## Sr3BiO6 (space group R-3)
MACE-MPA-0 (machine-learned potential) results
volume: 17.3 Å³ per atom

## Ti4NiAg (space group P4/mmm), -2% biaxial strain in the (110) plane
PBEsol results
volume: 15.1 Å³ per atom

## ordered Mg0.25Hg0.75S0.5Te0.25Se0.25 (space group Pm)
PET-OMat-S (machine-learned potential) results
volume: 29.3 Å³ per atom

## Mg2BiSbO6 (space group R-3)
HSE06 results
volume: 12.6 Å³ per atom

## AgCuHgSiS4 (space group I-4)
PBEsol results
volume: 20.2 Å³ per atom

## digallium trisulfide (space group R-3c)
PBEsol results
volume: 18.0 Å³ per atom
measured: Ga2S3 (Cc): volume = 21.34 Å³/atom (294 K, diffraction)

## Hf3Co2Ni2Si5 (space group Pmm2), external pressure of 8 GPa
PBEsol results
volume: 14.4 Å³ per atom

## CrRu5 (space group P-62m)
PBEsol results
volume: 13.0 Å³ per atom

## LiNbIrGa (space group F-43m)
HSE12 results
volume: 14.1 Å³ per atom

## Ga7As4Sb3 (space group R3)
LDA results
volume: 24.8 Å³ per atom

## MnCo5Ga2 (space group I4/mmm)
PET-OMat-S (machine-learned potential) results
volume: 11.7 Å³ per atom

## ordered Ga0.25Al0.75P0.5As0.5 (space group Cmm2)
r2SCAN results
volume: 21.6 Å³ per atom